DFT results

compound	space group	case	functional	remark	result	lab value
Sc2In2AlN5	R3m, #160	-	r2SCAN	doubtful	m_h* (harmonic average over directions) 0.575 m0	-
CaMg7O8	P3m1, #156	-	r2SCAN0+SOC	-	atomic volume 12.2 Å^3/atom	-
IrPdGe	P-62m, #189	-	SevenNet-l3i5 (machine-learned potential)	-	bulk modulus 179 GPa	-
MgO	Pm-3m	-	RPA@r2SCAN	-	heat of formation -2.26 eV/atom	MgO (Fm-3m): formation enthalpy -601.7 kJ/mol (298.15 K, coarse-grained)
Ca6S5Se	C2/m	-	BEEF-vdW	-	m_h* (harmonic average over directions) 0.530 m0	-
NiCu4	I4/m	+2.4% biaxial strain in the (001) plane, other dimensions held	r2SCAN	without LO-TO splitting	ω_max(Γ) 220 cm^-1	-
PdNiGe	P4/nmm, #129	-0.75% biaxial strain parallel to (110)	PET-OMAD-S (machine-learned potential)	without LO-TO splitting	ω_max(Γ) 301 cm^-1	-
GdScO2	R-3m, #166	-	MACE-MPA-0 (machine-learned potential)	-	bulk modulus 92 GPa	-
antifluorite potassium telluride	-	under uniaxial strain of +3% in the [001] direction	r2SCAN	without LO-TO splitting	ω_max(Γ) 112 cm^-1	-
PtCoGeSi	Pmn21	-	PBEsol	-	near-Fermi-level density of states (DOS, window half-width ≈ 0.2 eV) 0.215 states/eV per atom; VRH shear modulus G 88.03 GPa; Hill-averaged Young's modulus 228.1 GPa; VRH Poisson's ratio 0.296; isotropic aggregate V_P 5.339 km s⁻¹; v_t (polycrystal) 2.875 km s⁻¹	-
Bi2S2Te	I4/mmm, #139	-	r2SCAN+D3(BJ)	-	near-Fermi-level density of states (DOS, window half-width ≈ 0.2 eV) 0.335 states/eV per atom	-
MgCd2WO6	R3, #146	under 10 GPa	r2SCAN	-	cell parameter a 5.344 angstrom; c-axis length 13.24 angstrom; mass density 8.047 g/cm3; average nearest-neighbor distance ⟨d_NN⟩ 1.971 angstrom; min. W–1NN distance 1.907 angstrom; distance from W to its farthest first-shell neighbor 1.907 angstrom	-
hcp silver	-	+2% biaxial strain parallel to (11-20)	r2SCAN	doubtful: the k-mesh, or the interpolation on it, may be too coarse	cell parameter a 2.918 angstrom; c-axis length 4.892 angstrom	unstrained Ag (P63/mmc): a = 2.93, c = 4.79 Å (diffraction)
BaYAuTe3	Cmcm, #63	-	PBEsol	-	electron effective mass 0.60 m0	-
wolframite-type GaTaO4	P2/c	-	HSE06	-	cell parameter a 4.596 angstrom; b-axis lattice constant 5.572 angstrom; c-axis length 4.963 angstrom; mass density 8.221 g/cm3; average nearest-neighbor distance ⟨d_NN⟩ 1.927 angstrom; lattice angle β of the conventional cell 90.40 deg	a = 4.593, b = 5.569, c = 4.965 Å (298 K, synchrotron powder XRD, on the paper's own axes)
SiSn	P-6m2, #187	under 1 GPa	r2SCAN	-	volumetric strain -1.512 %	-
SrCuIn2Ge	I4mm	-	PBEsol	-	bulk modulus 60 GPa	-
MgZr2Pd3	P4/mmm	-	LDA	-	heat of formation -0.66 eV/atom	-
Rb2Te5	C2/m, #12	-	r2SCAN	-	mass density 4.758 g/cm3; average nearest-neighbor distance ⟨d_NN⟩ 3.101 angstrom; cell parameter a 11.70 angstrom; b-axis lattice constant 9.285 angstrom; c-axis length 5.828 angstrom; lattice angle β of the conventional cell 116.9 deg	a = 12.144, b = 9.124, c = 5.75 Å (experimental cell quoted from ICSD 30734, on the paper's own axes)
InB5Sb6	P3m1	-	PBEsol	without LO-TO splitting	ω_max(Γ) 610 cm^-1	-
KRhTe2	P-3m1, #164	-	MACE-MPA-0 (machine-learned potential)	-	wavenumber of the lowest-lying optical phonon at the Brillouin zone centre (negative if imaginary) 71.76 cm^-1	-
β-magnesium silver antimonide	-	+1.5% biaxial strain parallel to (100)	SCAN	-	near-Fermi-level density of states (DOS, window half-width ≈ 0.2 eV) 0.122 states/eV per atom; elastic strain energy 3.281 meV per atom; average of the two in-plane principal stresses (tension taken as positive) 1.618 GPa	-
HfTi3C4	Cmmm, #65	-	GFN1-xTB (tight binding)	-	wavenumber of the lowest-lying optical phonon at the Brillouin zone centre (negative if imaginary) 154.9 cm^-1	-
β-gold monoselenide	-	under uniaxial strain of +1% in the [001] direction	r2SCAN+D3(BJ)	-	distance from Se to its farthest first-shell neighbor 2.498 angstrom	-
orthorhombic PtSi	Pnma	+1% uniaxial strain along [001]	r2SCAN	-	near-Fermi-level density of states (DOS, window half-width ≈ 0.2 eV) 0.234 states/eV per atom; elastic strain energy 1.066 meV per atom; uniaxial stress (+ tensile, − compressive) 2.075 GPa	-
rhombohedral potassium niobate	R3m, #160	under uniaxial strain of +1.5% in the [1-100] direction	PBEsol	-	elastic strain energy 1.157 meV per atom; uniaxial stress (+ tensile, − compressive) 1.886 GPa	-
Mn9CoPt2	P-3m1, #164	-	HSE06	not the ground state	computed band gap 0.00 eV	-
InAl2B2N5	Imm2, #44	-	r2SCAN	-	wavenumber of the lowest-lying optical phonon at the Brillouin zone centre (negative if imaginary) 134.2 cm^-1	-
stannite Cu2ZnGeSe4	I-42m	-2.4% uniaxial strain along [100]	PBEsol0	-	computed direct band gap 1.536 eV; elastic strain energy 2.011 meV per atom; uniaxial stress (+ tensile, − compressive) -1.223 GPa	unstrained Cu2ZnGeSe4 (I-4): band gap 1.38 eV (powder, diffuse reflectance)
hexagonal InGaO3	P63/mmc	+1.5% shear strain between [0001] and [11-20]	r2SCAN	-	low-frequency dielectric constant 11.8	-
Au7Co	Fm-3m	-	r2SCAN	not the ground state	near-Fermi-level density of states (DOS, window half-width ≈ 0.2 eV) 0.309 states/eV per atom; spin polarisation near the Fermi level -4.93 %; highest spin magnetic moment among all atomic sites 2.112 μ_B	-
Li4Ge4AsP3	R3m, #160	-	r2SCAN+D3(BJ)	doubtful: it includes the strain energy of another functional's geometry	E_mix (ref. LiGeP and LiGeAs, both R3m) 3.056 meV per atom	-